Calculated properties

| Formula | Symmetry | System | Functional | Mean atomic volume [Å³ per atom] | experiment |
|---|---|---|---|---|---|
| rhombohedral SmInO3 | R-3, No. 148 | - | DFT-PBEsol | 14.1 | - |
| cubic PrPdCu4 | F-43m, No. 216 | - | BEEF-vdW | 16.1 | - |
| orthorhombic K4Li2BiSb | Pmma, No. 51 | - | HSE06+D3 | 33.3 | - |
| rocksalt table salt | Fm-3m, No. 225 | - | DFT-r2SCAN | 22.0 | volume 22.43 Å³/atom (diffraction) |
| orthorhombic CaAgSb | Pnma, No. 62 | - | DFT-PBE | 25.3 | volume 24.75 Å³/atom (diffraction) |
| cubic lithium aluminum disulfide (LiAlS2) | F-43m, No. 216 | - | DFT-r2SCAN | 19.6 | - |
| trigonal Ti2Cd4N | P-3m1, No. 164 | - | DFT-r2SCAN | 17.0 | - |
| Mg2BiI | I-42d | - | r²SCAN+rVV10 | 36.8 | - |
| tetragonal SrIrGa | P4/nmm, No. 129 | - | DFT-r2SCAN | 22.6 | - |
| orthorhombic LiVO2(OH)2 | Fdd2, No. 43 | treated as non-magnetic | DFT-r2SCAN | 9.3 | - |
| tetragonal ZrGeSb | P4/nmm, No. 129 | - | DFT-PBE | 21.4 | - |
| RuPtAl2 | P4/mmm | - | DFT-r2SCAN | 13.6 | - |